Calculated properties

With r2SCAN, we obtain for monoclinic Ni9Cu2Ag in C2/m, No. 12 a crystal density of 9.407 g/cm^3, an average distance from each atom to its closest neighbor of 2.448 Å, a cell parameter a of 4.349 Å, a unit-cell edge length b of 7.533 Å, a lattice constant c of 8.351 Å and a cell angle beta (conventional cell) of 100.0 degrees.
With r2SCAN, we obtain for tetragonal LiCo2GaS4 in I-42m, No. 121 a formation energy per atom of -0.9 eV atom⁻¹.
Calculations on monoclinic SrCaZn2Te2O10 in C2, No. 5 with GW (G0W0 from HSE06) yield a theoretical electronic band gap of 4.9 eV.
With PBEsol+D3(BJ), we obtain for orthorhombic BaAlGaSe4 in Ama2, No. 40 (-3% [001] uniaxial strain) a theoretical electronic band gap of 2.3 eV.
Calculations on orthorhombic Fe6Ga3Al2V in Immm, No. 71 with PBEsol yield a magnetic moment of 0.2 μ_B/atom.
Calculations on hexagonal NbRuSi in P-6m2, No. 187 with PET-OMAD-S (machine-learned potential) yield a formation energy per atom of -0.6 eV atom⁻¹.
With r2SCAN, we obtain for orthorhombic GeSSe in I2_12_12_1, No. 24 a Hill shear modulus of 14.90 GPa, a VRH Young's modulus of 36.53 GPa, a Voigt-Reuss-Hill Poisson ratio ν_VRH of 0.226, a polycrystalline P-wave velocity of 3.290 km/s and a transverse elastic wave velocity in the polycrystal of 1.958 km/s.
With Stillinger-Weber (force field), we obtain for Cd5Se4Te in R3m a lowest zone-center optical phonon frequency (negative if imaginary) of 36.93 cm-1.
With r2SCAN+SOC, we obtain for trigonal CaScCu2Pb2 in P-3m1, No. 164 (+1% (0001) biaxial strain) (remark: doubtful) a strain energy per atom of 1.514 meV per atom.
With r2SCAN+rVV10, we obtain for monoclinic VB3 in C2/m, No. 12 a volume per atom of 8 A^3/atom.
In experiments on Li3TaO4 (alloy, Fm-3m), the smallest direct gap is 4.95 eV (diffuse reflectance). With DSH, we obtain for monoclinic Li3TaO4 in C2/m, No. 12 a theoretical min. direct gap of 5.600 eV.
With r2SCAN-L, we obtain for Fr3CsPt2H4 in Amm2 a theoretical min. direct gap of 1.519 eV.